Computed values

| Compound | Space group | Case | Functional | Remark | Calculated band gap [eV] | expt. |
|---|---|---|---|---|---|---|
| Co2 O4 Pd1 Si1 | Fmm2, orthorhombic | (001) in-plane biaxial strain of +3%, no out-of-plane cell relaxation | HSE | - | 0.8 | - |
| ordered Be$_2$ZnSe$_{2.5}$Te$_{0.5}$ | P3m1, trigonal | - | GW (G0W0 from HSE06) | - | 3.5 | - |
| barium zirconium titanium oxide Ba$_3$ZrTi$_2$O$_9$ | Pmm2, orthorhombic | - | GGA-PBEsol | - | 2.2 | - |
| platinum palladium vanadium silicide PtPdV$_6$Si$_4$ | Pm, monoclinic | -2% uniaxial deformation along [010] | r²SCAN | - | 0.0 | - |
| barium hafnium molybdenum oxide Ba$_2$HfMoO$_6$ | Fm$\bar{3}$m, cubic | - | r²SCAN | - | 0.0 | - |
| SnCl2 | Fm-3m | - | HSE06@PBE | - | 3.5 | SnCl2 (Pnma): band gap = 3.9 eV (300 K, diffuse reflectance) |
| ordered Hf$_{0.25}$Zr$_{0.25}$Ti$_{1.5}$Mn | I4/mmm, tetragonal | at 15 GPa | HSE | - | 0.0 | - |
| krypton | Fm$\bar{3}$m, cubic | +3% biaxial strain parallel to (111) | PBEsol+D3(BJ)+SOC | - | 7.0 | unstrained Kr (solid): band gap = 11.6 eV (between occupied and unoccupied single-particle bands) |
| iron trihydride | Pm$\bar{3}$m, cubic | - | PBEsol+DMFT | - | 0.0 | - |
| Cu2RhCo4Ni | P4/mmm | on the lattice of Ir2RhCo4Ni | HSE | - | 0.0 | - |
| niobium tetratelluride | P4/mcc, tetragonal | (100) in-plane biaxial strain of +1.5%, no out-of-plane cell relaxation | HSE | - | 0.0 | unstrained NbTe4 (P4/mcc): band gap = 0 eV (metallic, no gap) |
| NbWS3Se | R3m | - | GFN1-xTB (tight binding) | - | 0.0 | - |
| ZrTaNb intermetallic | P3m1, trigonal | - | DFT-LDA | - | 0.0 | - |
| magnesium tin oxide MgSnO$_2$ | Imma, orthorhombic | - | GW (G0W0 from HSE06) | - | 3.2 | - |
| Rb1 Sb1 Se1 Te1 | R3m, rhombohedral | keeping the KSbSeTe lattice | HSE | - | 1.3 | - |
| rock salt nickelous oxide | - | +0.8% biaxial strain parallel to (001) | revTPSS | not the ground state | 0.0 | unstrained NiO (rock-salt, Fm-3m): band gap = 4.0 eV (approximate, gap for the d states) |
| cobalt aluminum silicide Co$_2$AlSi$_2$ | P$\bar{3}$m1, trigonal | -2% biaxial strain parallel to (0001) | HSE | - | 0.0 | - |
| carbon bisulfide | Pa$\bar{3}$, cubic | (001) in-plane biaxial strain of +1.6%, no out-of-plane cell relaxation | DFT-LDA | - | 3.3 | - |
| Nb1 S4 Se4 W3 | P$\bar{6}$m2, hexagonal | -3% biaxial strain parallel to (0001) | r²SCAN+D3(BJ) | - | 0.0 | - |
| ordered Sc$_{0.5}$Al$_{0.5}$N | C2/m, monoclinic | keeping the GaAlN$_2$ lattice | r²SCAN0 | - | 2.7 | - |
| As1 O16 P2 Sb1 Sc4 | Immm, orthorhombic | under uniaxial strain of +2.4% in the [010] direction, other dimensions fixed | HSE | - | 2.8 | - |
| LuTaSe4 | P2/c | - | AM05 | - | 0.5 | - |
| ordered Sr$_{0.5}$Ca$_{0.5}$Y$_2$O$_4$ | Amm2, orthorhombic | +1.2% biaxial strain parallel to (001) | DD-r²SCANH | - | 5.8 | - |
| As1 C2 Ge1 W4 | P$\bar{6}$m2, hexagonal | - | HSE | - | 0.0 | - |
| Ta$_6$PdPt intermetallic | Pm$\bar{3}$, cubic | - | HSE03 | - | 0.0 | - |
| lead tin telluride PbSnTe$_2$ | Pmm2, orthorhombic | - | HSE | doubtful: the cells may differ in a second way, such as a distortion that only some of them made, so their differences needn't come from the stated change | 0.5 | - |
| C$_6$H$_2$Cl$_4$ | P2$_1$/c, monoclinic | - | rVV10 | - | 3.3 | - |
| Al1 As1 Cs1 H1 | P3m1, trigonal | +2.4% biaxial strain parallel to (0001) | DD-r²SCANH | - | 2.9 | - |
| KBiZr2O6 | R3 | - | PBEsol+U | - | 3.4 | - |
| 1T-platinum disulphide | - | - | DFT-LDA | doubtful: it relaxed to a cell whose proportions differ from the given one's by over 8% | 0.0 | band gap = 0.95 eV |
| Cd1 Pb1 S1 Te1 | R3m, rhombohedral | -3% biaxial strain parallel to (0001) | r²SCAN | - | 0.2 | - |
| MgNi2O3 | Cmmm | on the lattice of MgCu2O3 | HSE | doubtful: the run may have ended in a false, metastable or unconverged electronic or spin state | 1.1 | - |